Ba1 Ca1 O6 Ru2 (space group Pmn2$_1$), under 5 GPa pressure by DFT-PBEsol -> mean density of states in a window of roughly ±0.4 eV centred on E$_F$ 0.792 states/eV per atom
Ba1 P1 Ru2 Si1 (space group I4mm), uniaxial [001] strain of -3%, laterally clamped by DFT-HSE06 -> calculated band gap 0.00 eV
Al2 Co2 Hf1 Ir2 Mn1 (space group P$\bar{4}$m2) by SOGGA -> total magnetic moment per atom 0.62 μB/atom
GeSe (space group P63/mmc), at 2 GPa by DFT (LDA) -> volume per atom 20.7 A^3/atom [measured: GeSe (Pnma) at ambient pressure: volume 22.57 Å³/atom (diffraction)]
Mg1 Pb4 S1 Se4 (space group I4/m), under 3 GPa pressure by DFT-PBEsol -> orientationally averaged effective hole mass (harmonic average) 0.156 m_0
Cd3 S3 Te1 Zn1 (space group P3m1), ε_[11$\bar{2}$0] = +1%, uniaxial by CAM-B3LYP -> calculated band gap 3.12 eV
Cd3ZnS2Se2 (space group P3m1) by MACE-MPA-0 (machine-learned potential) -> enthalpy of formation -0.63 eV atom⁻¹
Ru1 Y1 (space group Pm$\bar{3}$m) by r2SCAN-L -> calculated band gap 0.00 eV